First-principles data

1. cubic perovskite SrTiO₃: HSEsol calculated electronic band gap 3.18 eV [observed: band gap = 3.2 eV (cubic perovskite)]
2. Au₄SnBi (space group R3), at 8 GPa: GGA-PBEsol calculated electronic band gap 0.00 eV
3. MgCd2ZnTe4 (space group Cm), +1.5% shear strain between [100] and [010]: HSE06@PBE calculated electronic band gap 1.83 eV
4. Sn₂Ge₂SSe₃ (space group Pm), at 2 GPa: rev-vdW-DF2 calculated electronic band gap 0.33 eV
5. alpha-GeS: GW (G₀W₀@PBEsol) calculated electronic band gap 1.66 eV [observed: band gap = 1.69 eV (orthorhombic layered, 80 K, optical absorption)]
6. WMoB₄ (space group P-3m1): GGA-PBE calculated electronic band gap 0.00 eV
7. wurtzite GaSb (space group P6₃mc): PBE0 calculated electronic band gap 1.43 eV [observed: GaSb (P63mc): band gap = 0.84 eV (nanostructure, monochromated valence EELS onset)]
8. Sb₄Se₂STe₃ (space group Cm): rSCAN calculated electronic band gap 0.00 eV
9. KLiNb₂O₆ (space group C2), (001) plane strained biaxially by +1.6%: HSE06@PBE calculated electronic band gap 5.44 eV
10. WMo3O12 (space group Pm), +2% biaxial strain in the (001) plane: HSE06@PBE calculated electronic band gap 3.27 eV
11. GeSiO₄ (space group I4₁md): PBE0@PBE calculated electronic band gap 5.76 eV
12. β-SrBr2 (space group Fm-3m): r²SCAN calculated electronic band gap 4.84 eV
13. Cd₇ZnSe₈ (space group P3m1): HSE06@PBE calculated electronic band gap 1.39 eV
14. B1 YN: optB88-vdW calculated electronic band gap 0.24 eV [observed: band gap = 1.5 eV]
15. Al₄As₃Sb (space group Cm): HSE06@PBE calculated electronic band gap 1.64 eV
16. Bi₂FeAlO₆ (space group R-3), (0001) plane strained biaxially by +2%: HSE calculated electronic band gap 2.71 eV
17. CdZnSSe (space group P3m1), at 2 GPa: PBE0 calculated electronic band gap 2.45 eV [observed: Cd0.5Zn0.5S0.5Se0.5 (wurtzite, P63mc): band gap = 2.43 eV (film, 300 K, optical transmission)]
18. AlB3P4 (space group Imm2): PBEsol+D3(BJ) calculated electronic band gap 0.00 eV
19. epsilon-FeSi: HSE (remark: doubtful: the step to a band edge, which was taken from another method's bands, may not hold here) calculated electronic band gap 1.37 eV [observed: band gap = 0.06 eV (cubic, approximate, below 100 K; gap closes at higher temperature)]
20. magnesite (MgCO₃), (0001) plane strained biaxially by +3%: GW (G₀W₀@PBE) calculated electronic band gap 8.25 eV
21. monoclinic Cu₂SnS₃, -3.6% axial strain in the [010] direction: SCAN calculated electronic band gap 0.00 eV
22. HfSiC₂ (space group P6₃mc): HSEsol calculated electronic band gap 1.69 eV
23. Al₅As₂Sb₃ (space group I-4m2): HSE calculated electronic band gap 1.50 eV
24. HfSi2O6 (space group C222), -0.8% biaxial strain in the (100) plane: GGA-PBE calculated electronic band gap 4.95 eV
25. Mg₂Hg₃O₅ (space group Imm2): DFT-LDA calculated electronic band gap 0.22 eV
26. InGa₃N₄ (space group P3m1), -0.8% axial strain in the [0001] direction: DFT-LDA calculated electronic band gap 0.47 eV [observed: In0.25Ga0.75N (alloy, wurtzite, P63mc): band gap = 2.71 eV (film, spectroscopic ellipsometry)]
27. InGa₂AlSb₄ (space group Cm): GGA-PBEsol calculated electronic band gap 0.00 eV
28. willemite-II Si3N4 (space group I-43d), -1.2% biaxial strain in the (111) plane: GGA-PBEsol calculated electronic band gap 3.93 eV [observed: unstrained Si3N4 (amorphous): band gap = 5.0 eV (298 K)]
29. Ga4Se3S (space group P3m1), +3.6% shear strain between [11-20] and [0001]: HSE06@PBE calculated electronic band gap 1.74 eV
30. Cu₂ScAlO₄ (space group C2/m): GGA-PBE calculated electronic band gap 2.03 eV
31. Ta₂W₂Mo₃ (space group C2/m), (001) plane strained biaxially by -2.4%: GGA-PBEsol calculated electronic band gap 0.00 eV
32. YHf2Zr (space group Pmm2), +2.4% uniaxial strain along [001]: PW91 calculated electronic band gap 0.00 eV